Simulation summary

compound & symmetry & case & theory & high-frequency dielectric constant ε_∞ in the independent-particle approximation & lab value \\
\hline
LaCuS2 & P2_1/c & gap: HSE06, wavelength: 589, thickness: 500 & r2SCAN with independent particles and HSE06's gap & 7.59 & - \\
Ruddlesden-Popper Ba2PbO4 & I4/mmm & gap: HSE06, wavelength: 589, thickness: 500 & r2SCAN with independent particles and HSE06's gap & 4.35 & - \\
Cs2O & P2_1/c & gap: HSE06, wavelength: 405, thickness: 500 & r2SCAN+rVV10 with independent particles and HSE06's gap & 4.06 & - \\
YTeI & Pmmn & gap: HSE06, wavelength: 589, thickness: 500 & r2SCAN with independent particles and HSE06's gap & 6.11 & - \\
AuBr & Cmcm & gap: HSE06, wavelength: 589, thickness: 500 & r2SCAN+D4 with independent particles and HSE06's gap & 4.93 & - \\
PdBr4 & P2/c & gap: HSE06, wavelength: 589, thickness: 500 & r2SCAN with independent particles and HSE06's gap & 12.62 & - \\
CoMnO3 & R-3 & gap: own, wavelength: 589, thickness: 500 & r2SCAN+U with independent particles and r2SCAN+U's gap & 7.70 & - \\
Ag4(AsO4)Cl & P2_1 & gap: HSE06, wavelength: 589, thickness: 500 & r2SCAN+rVV10 with independent particles and HSE06's gap & 4.63 & - \\
Sr2WO4F2 & P-1 & gap: HSE06, wavelength: 589, thickness: 500 & r2SCAN with independent particles and HSE06's gap & 3.07 & - \\
Cs2InAsCl6 & Fm-3m & gap: HSE06, wavelength: 589, thickness: 500 & r2SCAN+rVV10 with independent particles and HSE06's gap & 8.01 & - \\
SrTiF5 & C2/c & gap: HSE06, wavelength: 589, thickness: 500 & r2SCAN with independent particles and HSE06's gap & 2.04 & - \\
EuB2O3F2 & P31m & gap: HSE06, wavelength: 589, thickness: 500 & r2SCAN with independent particles and HSE06's gap & 2.74 & - \\
Tl2Ba2Se3 & R-3m & gap: HSE06, wavelength: 589, thickness: 500 & r2SCAN+rVV10 with independent particles and HSE06's gap & 6.46 & - \\
Zr4Se9S3 & Pm & gap: HSE06, wavelength: 589, thickness: 500 & r2SCAN+rVV10 with independent particles and HSE06's gap & 9.35 & - \\
NaSb4F13 & P1 & gap: HSE06, wavelength: 589, thickness: 500 & r2SCAN+D3 with independent particles and HSE06's gap & 2.71 & - \\
CsPbBiBr6 & P2_1 & gap: HSE06, wavelength: 589, thickness: 500 & r2SCAN+rVV10 with independent particles and HSE06's gap & 4.59 & - \\
CsKP3 & Fmmm & gap: HSE06, wavelength: 589, thickness: 500 & r2SCAN with independent particles and HSE06's gap & 6.11 & - \\
NaMoS2 & P-1 & gap: HSE06, wavelength: 589, thickness: 500 & r2SCAN with independent particles and HSE06's gap & 10.84 & - \\
CsMgIrF6 & Imma & gap: HSE06, wavelength: 589, thickness: 500 & r2SCAN with independent particles and HSE06's gap & 2.47 & - \\
monoclinic GeAs & - & gap: HSE06, wavelength: 589, thickness: 500 & r2SCAN with independent particles and HSE06's gap & 15.19 & - \\
KCr2F6 & P-1 & gap: HSE06, wavelength: 589, thickness: 500 & r2SCAN+U with independent particles and HSE06's gap & 2.23 & - \\
M-type LuTaO4 & C2/c & gap: HSE06, wavelength: 589, thickness: 500 & r2SCAN with independent particles and HSE06's gap & 4.27 & LuTaO4 (M'-type fergusonite, P2/a, P2/c): electronic permittivity 4.18 (ceramic, 300 K, infrared reflectivity fit) \\
LiAgF4 & C2/m & gap: HSE06, wavelength: 589, thickness: 500 & r2SCAN with independent particles and HSE06's gap & 3.10 & - \\
LiThFeH5 & Imm2 & gap: HSE06, wavelength: 589, thickness: 500 & r2SCAN with independent particles and HSE06's gap & 9.09 & - \\
AgCoS2 & R-3m & gap: HSE06, wavelength: 2000, thickness: 500 & r2SCAN+rVV10 with independent particles and HSE06's gap & 10.01 & - \\
RbCd(CO3)F & P-6c2 & gap: HSE06, wavelength: 589, thickness: 500 & r2SCAN with independent particles and HSE06's gap & 2.54 & - \\
Lu3TeS2Br3 & P2_1/m & gap: HSE06, wavelength: 589, thickness: 500 & r2SCAN+D4 with independent particles and HSE06's gap & 4.95 & - \\
K2Tl4(CO3)3 & Cm & gap: HSE06, wavelength: 589, thickness: 500 & r2SCAN with independent particles and HSE06's gap & 3.43 & - \\
PbCO3 & R3m & gap: own, wavelength: 589, thickness: 500 & r2SCAN+rVV10 with independent particles and r2SCAN+rVV10's gap & 4.35 & - \\
Ta2SeI6 & P-1 & gap: HSE06, wavelength: 589, thickness: 500 & r2SCAN+rVV10 with independent particles and HSE06's gap & 7.54 & - \\
Sc2Cl3 & C2/m & gap: HSE06, wavelength: 589, thickness: 500 & r2SCAN+rVV10 with independent particles and HSE06's gap & 8.16 & - \\
Al3CrO6 & R3 & gap: HSE06, wavelength: 589, thickness: 500 & r2SCAN+U with independent particles and HSE06's gap & 3.35 & - \\